| Crystal | Space group | System | Theory | Calculated energy gap [eV] | experiment |
|---|---|---|---|---|---|
| magnesium zinc selenide (MgZnSe2) | P-4m2, #115 | - | WC | 1.70 | - |
| sinoite (disilicon dinitride oxide) | - | (110) slab, 18.8 Å thin film | PBE0@PBE | 6.05 | - |
| beryllium cadmium mercury selenide (BeCd2HgSe4) | Pm, #6 | - | PBE | 0.34 | - |
| titanium | - | film, in (10-10) orientation,, around 13 angstroms thick, outermost titanium swapped out for aluminum | r2SCAN | 0.00 | - |
| molybdenum cobalt nickel boride (Mo6CoNiB6) | C2/m, #12 | - | PBEsol | 0.00 | - |
| quartz (silica) | P3221, #154 | - | HSE06@PBE | 7.59 | band gap 8.9 eV (hexagonal, direct) |
| intermetallic La3In | Fm-3m, #225 | - | r2SCAN+rVV10 | 0.00 | La3In (Pm-3m): band gap 0 eV (a metal, no gap) |
| InGa3AlAs5 | Imm2 | (010) surface, 8.1 Å film | HSEsol | 1.54 | - |
| CaCH2O3Cl | C2/m | - | HSE06@PBE | 5.21 | - |
| w-boron nitride | P63mc, #186 | (11-20) slab, 6.4 Å thin film | HSE06@PBE | 5.06 | bulk BN (hexagonal, P63/mmc): band gap 5.9 eV (direct) |
| Pb3 S2 Se1 | P-3m1, #164 | (10-10) slab, 3.7 Å thin film | RPBE | 0.74 | - |
| Mn2FeSn | Ama2 | (100) surface, 6.4 Å film | PBE | 0.00 | - |
| chalcopyrite AgGaSe2 | I-42d | (110) surface, 6.3 Å film | PBE | 1.42 | bulk AgGaSe2 (I-42d): band gap 1.8 eV (powder, optical band gap) |
| cubic spinel cadmium indate | - | - | LDA | 0.76 | - |
| CuPt-ordered Ga2PAs | - | (11-20) slab, 6.0 Å thin film | PBE | 0.41 | bulk Ga2PAs (alloy, F-43m): band gap 2.0 eV (300 K) |
| Li2CdPd | Fm-3m | - | LAK | 0.00 | - |